{"formula": "PbTe", "sg": "P63/mmc", "case": "-0.8% uniaxial strain along [11-20]", "xc": "GFN1-xTB (tight binding)", "cell volume per atom [Å^3/atom]": 30.1, "experiment": "unstrained PbTe (Fm-3m): volume 29.18 Å³/atom (diffraction)"}
{"formula": "tetragonal NiAuMg2", "sg": "P4/mmm", "xc": "HSE06 hybrid DFT", "theoretical band gap [eV]": 0.00}
{"formula": "cubic AgTi3", "sg": "Pm-3n", "case": "under biaxial strain of -2% in the (001) plane", "xc": "r2SCAN meta-GGA", "softest optical mode frequency at q = 0 (negative if unstable) [cm⁻¹]": 121.7}
{"formula": "rhombohedral Cd4SSe2Te", "sg": "R3m", "xc": "HSE06 hybrid DFT", "E_form [eV/atom]": -0.70}
{"formula": "hexagonal ZnAg5", "sg": "P-6m2", "xc": "r2SCAN meta-GGA", "cell volume per atom [Å^3/atom]": 16.8}
{"formula": "monoclinic Ba4AsI5", "sg": "C2/m", "xc": "r²SCAN+rVV10", "theoretical Eg^dir [eV]": 1.947}
{"formula": "trigonal Pb2H2O2ClBr", "sg": "P3m1", "xc": "DFT (PBEsol)", "softest optical mode frequency at q = 0 (negative if unstable) [cm⁻¹]": 29.50, "orientationally averaged electronic relative permittivity εr,∞": 4.792, "n_avg (long-wavelength limit, mean over directions)": 2.189, "ne − no": 0.097}
{"formula": "tetragonal CuNaC2", "sg": "P4/mmm", "xc": "DFT (PBEsol)", "remark": "without LO-TO splitting", "highest-frequency Γ mode without LO–TO splitting [cm⁻¹]": 1968}
{"formula": "W2MnCr3", "sg": "Amm2", "xc": "r²SCAN+rVV10", "density of states N(E) averaged over approximately EF ± 0.2 eV [states/eV per atom]": 0.815}
{"formula": "hexagonal Zn4PdSr", "sg": "P-6m2", "xc": "optB88-vdW", "density of states N(E) averaged over approximately EF ± 0.2 eV [states/eV per atom]": 0.518}
{"formula": "tetragonal Sn2YLi", "sg": "I4/mmm", "xc": "DFT (PBEsol)", "remark": "without LO-TO splitting", "highest-frequency Γ mode without LO–TO splitting [cm⁻¹]": 280}
{"formula": "AgH3N3C3O3Cl", "sg": "R3m", "xc": "DFT (PBEsol)", "softest optical mode frequency at q = 0 (negative if unstable) [cm⁻¹]": 24.95, "orientationally averaged electronic relative permittivity εr,∞": 2.836, "n_avg (long-wavelength limit, mean over directions)": 1.684, "ne − no": -0.265}